r²SCAN+rVV10 predicts that Mo3RaSe3 (P63/m) has a spin polarisation of the current, negative for the minority spin of 0.0 %, a root-mean-square Fermi velocity of 3.92 10⁵ m/s, a lowest plasma frequency of any direction of 0.64 eV, a resistivity times mean free path of 38.7 10⁻¹⁶ Ω m², a resistivity times mean free path, along the best axis of 15.1 10⁻¹⁶ Ω m² and a resistivity times mean free path, along the worst axis of 178.1 10⁻¹⁶ Ω m².
HSE06 gives CaSbIO7 (Imma) a calculated least direct gap of 3.05 eV.
optB86b-vdW gives InPS4 (I-4) a calculated band gap of 2.22 eV. In experiments on it, the band gap is 3.44 eV.
r²SCAN+rVV10 gives Cd2Ba2I (P63/mmc) a density of 5.32 g/cm³, an energy above competing phases of 10 meV/atom, a cohesive energy of 2.60 eV/atom and a states at Fermi level of 0.55 per eV per atom.